Computed values

| compound | symmetry | case | expt. | method | remark | electron affinity [eV] |
|---|---|---|---|---|---|---|
| scandium aluminum nitride Sc3AlN4 | R-3m | (11-20) surface, film thickness 7.8 Å | - | rev-vdW-DF2 | - | 3.3 |
| zinc-blende CdS(110) slab | - | film thickness 18.6 Å | CdS (P63mc): electron affinity 4.5 eV (approximate value) | PBEsol | - | 4.7 |
| indium gallium nitride InGa2N3 | Cmc2_1 | (110) surface, film thickness 9.9 Å | - | PBEsol | - | 4.5 |
| hafnium zirconium sulfide HfZrS4 | C2/m | ultrathin sheet, 3-layer slab | - | PBEsol | - | 5.5 |
| SrCaSbI | P4/mmm | (110) surface, 6.6 Å film | - | HSE06+D4 | - | 2.8 |
| Mo3S4Se2 | Cm | ultrathin sheet, 2-layer slab | - | LDA | doubtful | 4.0 |
| Zn4SSe2Te(11-20) slab | P3m1 | film thickness 6.0 Å | - | LDA | - | 3.6 |
| cubic SrF2 | Fm-3m | (110) surface, 10.2 Å film | - | PBEsol | - | 0.9 |
| PbSnSSe | R3m | (11-20) surface, 4.3 Å film | - | optB88-vdW | - | 3.6 |
| bismuth bromide BiBr3 | - | ultrathin sheet | - | optB88-vdW | - | 4.5 |
| rock-salt CaSe(001) slab | - | film thickness 17.9 Å | CaSe (Fm-3m): electron affinity 2.32 eV (temperature dependence of conductivity and thermionic emission) | BLYP | - | 2.3 |
| zinc-blende AlAs | F-43m | (110) surface, 18.1 Å film | AlAs (F-43m): electron affinity 3.5 eV (300 K) | PBE | - | 4.2 |
| Sn2SSe3 | P21/m | sheet, 2 layers | - | r2SCAN | - | 5.2 |
| 1T-SnSe2 | P-3m1 | sheet, 4 layers | SnSe2 (P-3m1): electron affinity 5.18 eV (n-type) | HSE06@PBE | - | 5.1 |
| CsCNS | - | (100) film, about 8 Å thick, with O for the outermost S | - | PBE+D3(BJ) | - | 1.1 |
| zirconium tin sulfide ZrSnS4 | P2/m | ultrathin sheet, 2-layer slab | - | LDA | - | 6.6 |